Crystal, Symmetry, Case, measured, Method, Remark, Result
NaO₃ (sodium ozonide), P2₁, at a pressure of 10 GPa, -, r²SCAN, "doubtful: the cells may differ in a second way, such as a distortion that only some of them made, so their differences needn't come from the stated change", frequency of the lowest Γ-point optical mode (negative values denote imaginary frequencies) 133.6 1/cm
Ba₂Sr₂Pd, P4/mmm, -, -, LDA, doubtful: the cell isn't fully relaxed, E_form -0.2 eV/atom
TaWMo2S8, P3m1, +0.5% biaxial strain in the (0001) plane, -, rVV10, without LO-TO splitting, ω_max(Γ) 432 1/cm
Sr8RuIr3, Pm-3m, -, -, PET-OMat-S (machine-learned potential), -, elastic-constant Debye temperature T_D 164.7 K
GdAuZn₂Ga, I-4m2, -, -, SevenNet-l3i5 (machine-learned potential), -, average volume per atom 19 Å3/atom
ZrFe₃Co₂, Imm2, -, -, HSE06, -, computed bandgap energy 0.0 eV
A15 Ta₃Au, -, -, volume = 17.78 Å³/atom (diffraction), SCAN+rVV10, -, average volume per atom 17 Å3/atom
CaGa₂S₂Te₂, C2, -, -, PET-OMAD-S+D3(BJ) (machine-learned potential), -, average volume per atom 26 Å3/atom